Task: estimate the PET-OMat-S (machine-learned potential) result for ScIn3GaN5 (R3m).
Answer: volume 14.9 Å³ per atom

Q: What does r2SCAN+rVV10 give for Mo2S3Te (P3m1)?
A: The volume is 19.6 Å³ per atom.

Task: estimate the DFT-PBEsol result for the hafnium germanide HfGe (Cmcm, orthorhombic).
Answer: volume 17.8 Å³ per atom

Task: estimate the HISS+SOC result for Cu2CdSnSTe3 (Cm, monoclinic) (pressure: 1.5 GPa).
Answer: volume 27.0 Å³ per atom

Q: What does r2SCAN0 give for the cesium magnesium bismuth bromide CsMgBiBr6 (P312, trigonal)?
A: The volume is 40.3 Å³ per atom.

Q: What does DFT-HSE06 give for Mg3Sc intermetallic (P6_3/mmc, hexagonal)?
A: The volume is 22.9 Å³ per atom.

In experiments on KGaO2 (Pbca), the volume is 15.07 Å³/atom (diffraction).
Task: estimate the DFT-HSE06 result for the potassium gallium oxide KGaO2 (Pna2_1, orthorhombic).
Answer: volume 15.5 Å³ per atom

Task: estimate the DFT-r2SCAN result for CsRbLi2S2 (P4mm).
Answer: volume 25.0 Å³ per atom